NiN (F-43m); r2SCAN; average volume per atom 9.8 A^3/atom
double perovskite strontium aluminum tantalate, +1.2% uniaxial strain along [001]; HSE06; average volume per atom 11.8 A^3/atom
orthorhombic In2Ga4PAs5 (Pmm2), -1.2% uniaxial strain along [001]; PBEsol; average volume per atom 23.8 A^3/atom
orthorhombic LiO2Cl (Cmcm); PET-OMat-S+D3(BJ) (machine-learned potential); average volume per atom 13.4 A^3/atom; vs measured: LiO2Cl (P42/ncm): volume 14.35 Å³/atom (293 K, diffraction)
ScGe2 (Cmcm), +2% biaxial strain in the (001) plane; r2SCAN; average volume per atom 18.9 A^3/atom
tetragonal germanium disulfide (I-42d); r²SCAN+D3(BJ); average volume per atom 23.2 A^3/atom; vs measured: volume 22.88 Å³/atom (diffraction)
CsGaSbH (P3m1); vdW-DF2; average volume per atom 31.7 A^3/atom
monoclinic BaSrPb4Te6 (C2/m), -3.6% uniaxial strain along [010]; PET-OMAD-S (machine-learned potential); average volume per atom 35.1 A^3/atom
orthorhombic aluminum niobate (Cmmm); PBEsol; average volume per atom 10.3 A^3/atom
orthorhombic Hf2Sn (Fmmm); TM; average volume per atom 21.2 A^3/atom
cubic InNiSb (F-43m); PBEsol; average volume per atom 19.7 A^3/atom
Mg3Pd2AuGa3 (P-62m); PET-OMat-S (machine-learned potential); average volume per atom 17.3 A^3/atom